Computed values

At the DFT-PBEsol level, Mg5PbSSe5 (space group R3, no. 146) shows a theoretical smallest direct gap of 2.034 eV.
At the HSE06+D3 level, C6H6I2N2O (space group P-1, no. 2) shows a theoretical smallest direct gap of 3.189 eV.
At the LAK level, NbRuFeIn (space group F-43m, no. 216) shows a theoretical smallest direct gap of 0.600 eV.
At the DFT-HSE06 level, Cu2SrSe2 (space group P-3m1, no. 164) shows a theoretical smallest direct gap of 1.658 eV and a hole mass (harmonic mean over directions) of 0.316 m_e.
At the DFT-r2SCAN level, ZrHf2GeO8 (space group Cm, no. 8) (with the lattice vectors of ZrTi2GeO8) shows a theoretical smallest direct gap of 4.894 eV.
Experiment gives unstrained AgSbS2 (miargyrite, monoclinic, Cc) a band gap of 1.72 eV (powder, diffuse reflectance spectroscopy). According to DFT-r2SCAN, AgSbS2 (space group Pnma, no. 62) (-0.5% (010) biaxial strain) has a theoretical smallest direct gap of 1.478 eV.
At the r²SCAN0 level, Be2CdZn2Se5 (space group I-4m2, no. 119) shows a theoretical smallest direct gap of 3.561 eV.
At the DFT (LDA) level, C13H11Br2N2Sb (space group Cm, no. 8) (+1.6% (001) biaxial strain, out-of-plane dimension fixed) shows a theoretical smallest direct gap of 2.045 eV.
According to HISS+SOC, ordered HfS0.2Se1.8 (space group P3m1, no. 156) has a theoretical smallest direct gap of 2.214 eV.
According to DFT-HSE06, BaPd2S4 (space group P21/m) (+1.6% biaxial strain in the (001) plane) has a theoretical smallest direct gap of 2.096 eV.
At the HSEsol level, RbKOsO2F4 (space group Cm, no. 8) shows a theoretical smallest direct gap of 3.147 eV.
According to HSE06+D3, SbOBr (space group P4/nmm, no. 129) has a theoretical smallest direct gap of 3.110 eV and a hole mass (harmonic mean over directions) of 0.735 m_e.
At the DFT-HSE06 level, Mg2Hg2Se3Te (space group R3m, no. 160) shows a theoretical smallest direct gap of 0.391 eV.
At the DFT-HSE06 level, MgSnPBi (space group I212121, no. 24) shows a theoretical smallest direct gap of 0.472 eV and a hole mass (harmonic mean over directions) of 0.116 m_e.
According to PBE0, Mg3S2Te (space group P-3m1, no. 164) (uniaxial strain ∥ [11-20]: -3%, transverse dimensions constant) has a theoretical smallest direct gap of 2.358 eV.
According to r²SCANh, Rb3NaAu2As2 (space group Pm, no. 6) has a theoretical smallest direct gap of 1.601 eV.
According to DFT-r2SCAN, kesterite-type Cu2ZnGeTe4 (+0.5% [001] uniaxial strain) (remark: doubtful: the gap is so narrow that the bands may be crossed or inverted) has a theoretical smallest direct gap of 0.193 eV.
Measurements on KF (Fm-3m) find a band gap of 11.0 eV (NaCl structure, approximate value). According to PBE0, B1 KF has a theoretical smallest direct gap of 9.092 eV.
According to HSE06@PBE, KLaZrSnO6 (space group I-4, no. 82) has a theoretical smallest direct gap of 5.978 eV.
According to r²SCAN+D3(BJ), CdAs2 (space group I4122) (+2% biaxial strain in the (110) plane) has a theoretical smallest direct gap of 1.106 eV.
According to DSH, HfZrTi2O8 (space group P-42m, no. 111) has a theoretical smallest direct gap of 4.822 eV and a median energy of the optical transitions of 9.148 eV.
According to DFT (LDA), Si2HCl5 (space group P21/c) (+1.2% uniaxial strain along [001]) has a theoretical smallest direct gap of 4.763 eV.
At the SCAN+rVV10 level, MnInGe (space group I4mm) (on the lattice of MnAlGe) shows a theoretical smallest direct gap of 0.796 eV.
When unstrained Cu2SiS3 (Cc) is measured, the band gap is 2.56 eV (powder). According to DFT-r2SCAN, monoclinic Cu2SiS3 ([100]–[010] shear strain: +5.4%) has a theoretical smallest direct gap of 1.583 eV.